Calculated properties

[r2SCAN+D3(BJ)-ATM] Ca2ThS4 [Cmmm, No. 65] (remark: without LO-TO splitting): highest-frequency Γ mode without LO–TO splitting = 288 cm^-1
[PBEsol] SnTe3 [P4/mmm] (remark: without LO-TO splitting): highest-frequency Γ mode without LO–TO splitting = 151 cm^-1
[MACE-MPA-0 (machine-learned potential)] ZrTiPd [P4/nmm, No. 129] (remark: without LO-TO splitting): highest-frequency Γ mode without LO–TO splitting = 272 cm^-1
[PET-OMat-S (machine-learned potential)] wolframite-type NiMoO4 [P2/c], +2.4% uniaxial strain along [100], other dimensions held (remark: not the ground state; without LO-TO splitting): highest-frequency Γ mode without LO–TO splitting = 785 cm^-1; vs measured: unstrained NiMoO4 (P2/c): highest zone-centre phonon 852 cm⁻¹ (polycrystal, 295 K, Raman spectroscopy)
[PET-OMat-S (machine-learned potential)] MoIr5 [Cmmm], at 16 GPa (remark: without LO-TO splitting): highest-frequency Γ mode without LO–TO splitting = 251 cm^-1
[rVV10] Ta2Mo2S7Se [P3m1, No. 156] (remark: without LO-TO splitting): highest-frequency Γ mode without LO–TO splitting = 425 cm^-1
[r2SCAN] B2 CoAl [Pm-3m], +3% biaxial strain in the (111) plane (remark: without LO-TO splitting): highest-frequency Γ mode without LO–TO splitting = 359 cm^-1
[r2SCAN] La2PtGe3 [Imm2, No. 44] (remark: without LO-TO splitting): highest-frequency Γ mode without LO–TO splitting = 238 cm^-1
[GFN1-xTB (tight binding)] GeSi5C5Sn [P3m1, No. 156], under 5 GPa (remark: without LO-TO splitting): highest-frequency Γ mode without LO–TO splitting = 865 cm^-1
[HSE06] InAlB2P4 [Pmm2, No. 25], under 7.5 GPa (remark: without LO-TO splitting): highest-frequency Γ mode without LO–TO splitting = 714 cm^-1
[r2SCAN] In2Ga2PAs3 [P3m1, No. 156] (remark: without LO-TO splitting): highest-frequency Γ mode without LO–TO splitting = 330 cm^-1
[Stillinger-Weber (force field)] Cd5ZnSe2Te4 [P3m1, No. 156] (remark: without LO-TO splitting): highest-frequency Γ mode without LO–TO splitting = 266 cm^-1
[BEEF-vdW] BN [Fmm2, No. 42], [001], [010] shear strain component = +3.6% (remark: doubtful: it relaxed to a cell whose proportions differ from the given one's by over 8%; without LO-TO splitting): highest-frequency Γ mode without LO–TO splitting = 1334 cm^-1; vs measured: unstrained BN (hexagonal, AA' stacking, P63/mmc): highest zone-centre phonon 1366 cm⁻¹ (Raman spectroscopy)
[LDA] ordered Sn0.5Ge0.5 [P3m1, No. 156], under 1.5 GPa (remark: without LO-TO splitting): highest-frequency Γ mode without LO–TO splitting = 246 cm^-1
[r2SCAN+D3(BJ)] MgSnBr6 [R-3, No. 148], biaxially strained by +3% in the (0001) plane, cell otherwise fixed (remark: without LO-TO splitting): highest-frequency Γ mode without LO–TO splitting = 216 cm^-1
[PBEsol] CdZn2Se3 [Imm2, No. 44], under 4 GPa (remark: without LO-TO splitting): highest-frequency Γ mode without LO–TO splitting = 244 cm^-1
[r2SCAN] RbKCsRhH6 [P3m1] (remark: without LO-TO splitting): highest-frequency Γ mode without LO–TO splitting = 1820 cm^-1
[PBEsol] AgCuIn2 [Amm2, No. 38] (remark: without LO-TO splitting): highest-frequency Γ mode without LO–TO splitting = 177 cm^-1
[HSE06] Sr2CoZnO2Se2 [P3m1] (remark: not the ground state; without LO-TO splitting): highest-frequency Γ mode without LO–TO splitting = 629 cm^-1
[HSE06] K6O2S [P-31m, No. 162], under 3 GPa (remark: without LO-TO splitting): highest-frequency Γ mode without LO–TO splitting = 340 cm^-1
[LDA] Ca2In2S5 [P-3m1] (remark: without LO-TO splitting): highest-frequency Γ mode without LO–TO splitting = 417 cm^-1
[PBEsol] Sc2InYN4 [Cmmm, No. 65] (remark: without LO-TO splitting): highest-frequency Γ mode without LO–TO splitting = 623 cm^-1
[PBEsol] AgAlO2 [P63/mmc, No. 194], +1.5% axial strain in the [1-100] direction (remark: without LO-TO splitting): highest-frequency Γ mode without LO–TO splitting = 776 cm^-1; vs measured: unstrained AgAlO2 (3-layer polytype, R-3m): highest zone-centre phonon 711 cm⁻¹ (powder, Raman)
[LDA] In2AsN [P4/mmm, No. 123] (remark: without LO-TO splitting): highest-frequency Γ mode without LO–TO splitting = 264 cm^-1